DFT results

With r2SCAN+rVV10, we obtain for NH4Cd2F5 (P21/m) a modulus of rigidity (G) of 23 GPa and an E of 63 GPa.

Calculations on tantalum(IV) selenide (No. 51) with r2SCAN+D4 yield a net magnetic moment μ of 0.0 μB/atom.

Calculations on H1 O5 Ti1 V1 (No. 14) with r2SCAN+U yield an E_f of -2.5 eV/atom.

Calculations on the (21-30) surface of Zr2Nb2Mn3Fe3Si2 (P-6m2) with DFT (r2SCAN) yield a surface formation energy of 2.3 J/m^2.

With DFT (r2SCAN), we obtain for B8 N8 O6 Ti3 (No. 147) a cell volume per atom of 10 Å³/atom.

With DFT (r2SCAN), we obtain for Ca2 La3 N4 (No. 12) a maximum atomic magnetic moment μ_max of 0.03 μ_B and an absolute DOS spin polarization at E_F of 42 %.

Calculations on O48 Sb1 W12 Y11 (No. 8) with r2SCAN+U yield a ρ of 7.19 g cm⁻³ and an energy above the convex hull of competing phases of 91 meV/atom.

With r2SCAN+U+rVV10, we obtain for F20 Mg1 Mo3 (No. 2) a net magnetic moment μ of 0.0 μB/atom.

With DFT (r2SCAN), we obtain for the (001) facet of F12 Ga5 H6 O6 Tl1 (No. 2) a surface formation energy of 0.7 J/m^2.

Calculations on Al1 Co1 Ga4 Ti1 (No. 123) with DFT (r2SCAN) yield an E_f of -0.3 eV/atom.

Calculations on Al1 Na1 O4 Zn2 (No. 31) with hybrid DFT (HSE06) yield a calculated lowest direct bandgap of 4.23 eV, a ρ of 4.23 g cm⁻³ and an energy above the convex hull of competing phases of 17 meV/atom.

With DFT (r2SCAN), we obtain for Co1 Tc3 (No. 166) a modulus of rigidity (G) of 142 GPa and an E of 365 GPa.

Calculations on HfSb (P213) with DFT (r2SCAN) yield a net magnetic moment μ of 0.0 μB/atom.

Calculations on Pd1 Sn2 (No. 140) with DFT (r2SCAN) yield a cell volume per atom of 21 Å³/atom. When Pd1 Sn2 (I41/acd) is measured, the volume is 21.37 Å³/atom (diffraction).

With DFT (r2SCAN), we obtain for Ca1 Hf1 N2 (No. 129) a cell volume per atom of 16 Å³/atom.

Calculations on the (111) facet of Ga2 Ta1 Zn1 (No. 65) with DFT (r2SCAN) yield a workfunction of 4.5 eV.

With r2SCAN+rVV10, we obtain for Be2 Cu1 Ga1 Te4 (No. 31) a net magnetic moment μ of 0.0 μB/atom.

Calculations on vanadium(IV) oxide (No. 102) with DFT (r2SCAN) yield a maximum atomic magnetic moment μ_max of 0.85 μ_B, a J_s of 0.40 T, an absolute DOS spin polarization at E_F of 100 % and an energy of the lowest non-ferromagnetic order relative to the ferromagnetic state of 74 meV per magnetic atom.

Calculations on N4 O3 Si3 Y2 (No. 4) with DFT (r2SCAN) yield an E_f of -2.4 eV/atom.

With hybrid DFT (HSE06), we obtain for Mo1 Se3 Te1 W1 (No. 156) a net magnetic moment μ of 0.0 μB/atom.

With DFT (r2SCAN), we obtain for Be1 F6 Sn1 (No. 148) a bulk modulus of 46 GPa.

Calculations on K2 O4 Rb1 V1 (No. 62) with derived from the study of a defect (r2SCAN, against HSE06's band edges), and from the study of self-trapping (r2SCAN, with the carrier's self-interaction removed) yield a hole-to-proton replacement energy of -1.35 eV.

With hybrid DFT (HSE06), we obtain for F2 O4 Sn1 Te1 (No. 13) a calculated E_gap of 3.2 eV.

Calculations on Ba5 O9 Sr2 (No. 139) with HSEsol yield an ε_inf of 3.55, a lowest zone-center optical phonon frequency of 37 cm^-1 and an ω_max(Γ) with LO–TO splitting of 1025 cm^-1.